Calculated properties

hybrid DFT (HSE06) run on CrB-type YGe, applied [010]–[100] shear of +1.2% (remark: without LO-TO splitting) finished: highest zone-center phonon frequency = 212 cm-1
DFT-PBEsol run on NiAuBi3 (P21/m), +4.5% shear strain between [010] and [001] (remark: without LO-TO splitting) finished: highest zone-center phonon frequency = 213 cm-1
PET-MAD-S 1.6 (machine-learned potential) run on Zr2Ti3VO2 (No. 44), -3.6% strain along [010], no Poisson relaxation (remark: without LO-TO splitting) finished: highest zone-center phonon frequency = 557 cm-1
DFT (r2SCAN) run on Ag2CdGeSeTe3 (Cm), +2% uniaxial strain along [100] (remark: without LO-TO splitting) finished: highest zone-center phonon frequency = 236 cm-1
PET-OMat-S (machine-learned potential) run on L12 HfIr3 (remark: without LO-TO splitting) finished: highest zone-center phonon frequency = 170 cm-1
DFT (r2SCAN) run on ZnHfO3 (No. 161), lattice parameters set to ZnGeO3 values (remark: without LO-TO splitting) finished: highest zone-center phonon frequency = 888 cm-1
DFT-PBEsol run on GaAlNP (No. 115) (remark: without LO-TO splitting) finished: highest zone-center phonon frequency = 577 cm-1
DFT (r2SCAN) run on Cs2Ni4Se3S (No. 38) (remark: without LO-TO splitting) finished: highest zone-center phonon frequency = 295 cm-1
DFT (r2SCAN) run on PdAg5 (Cmmm), +0.8% biaxial strain in the (100) plane (remark: without LO-TO splitting) finished: highest zone-center phonon frequency = 170 cm-1
DFT (r2SCAN) run on NaZr2BiTe2 (R-3m), at 3 GPa (remark: without LO-TO splitting) finished: highest zone-center phonon frequency = 205 cm-1
DFT-PBEsol run on In3Ga2As5 (No. 160), under biaxial strain of +3% in the (0001) plane, other dimensions fixed (remark: without LO-TO splitting) finished: highest zone-center phonon frequency = 238 cm-1; vs measured: unstrained In0.6Ga0.4As (alloy, F-43m): highest zone-centre phonon = 255 cm⁻¹ (far-infrared reflectivity)
DFT (r2SCAN) run on ScTiP2 (No. 166), pressure: 15 GPa (remark: without LO-TO splitting) finished: highest zone-center phonon frequency = 430 cm-1